{"formula": "hcp Hf", "sg": "P63/mmc", "xc": "DFT-LDA", "(ρλ)_c [10⁻¹⁶ Ω m²]": 11.67}
{"formula": "InAlScYN4", "sg": "Cm", "case": "SL with (m, n) = (1, 1)", "xc": "r2SCAN meta-GGA", "effective mass of electrons [m0]": 0.46}
{"formula": "CdZnSeTe", "sg": "Pmm2", "case": "SL with (m, n) = (1, 1)", "xc": "DFT (PBEsol)", "hole conductivity effective mass (directional harmonic mean) [m0]": 0.145}
{"formula": "HfZrO4", "sg": "Pc", "xc": "DFT (PBEsol)", "effective mass of electrons [m0]": 1.54}
{"formula": "Al2AsP", "sg": "P3m1", "case": "SL with (m, n) = (1, 1)", "xc": "DFT (PBE)", "atomic volume [Å3/atom]": 22.1}
{"formula": "WMoGe2Si2", "sg": "Cmm2", "case": "SL with (m, n) = (2, 2)", "xc": "DFT (PBE)", "heat of formation [eV atom⁻¹]": -0.19}
{"formula": "NiPdMnFe", "sg": "Pmmm", "xc": "LDA (VWN)", "density of states N(E) averaged over approximately EF ± 0.4 eV [states/eV per atom]": 1.306, "degree of spin polarisation around EF [%]": -5.03, "largest single-site spin moment (m_max) [μB]": 2.994}
{"formula": "anatase hafnium dioxide", "xc": "DFT (PBE)", "atomic volume [Å3/atom]": 14.0, "measured": "HfO2 (P21/c): volume 11.53 Å³/atom (diffraction)"}
{"formula": "SnMoNi6", "sg": "P21/m", "case": "2 + 2 superlattice", "xc": "DFT-LDA", "atomic volume [Å3/atom]": 11.6}
{"formula": "GaAlInScO6", "sg": "R3", "case": "SL with (m, n) = (1, 1)", "xc": "DFT (PBE)", "effective mass of electrons [m0]": 0.34}
{"formula": "GaAlSc2N4", "sg": "P3m1", "case": "SL with (m, n) = (1, 1)", "xc": "MS2", "calculated energy band gap [eV]": 2.72}
{"formula": "ZnCdSeS", "sg": "P-4m2", "case": "SL with (m, n) = (4, 4)", "xc": "DFT (PBE)", "hole conductivity effective mass (directional harmonic mean) [m0]": 0.283}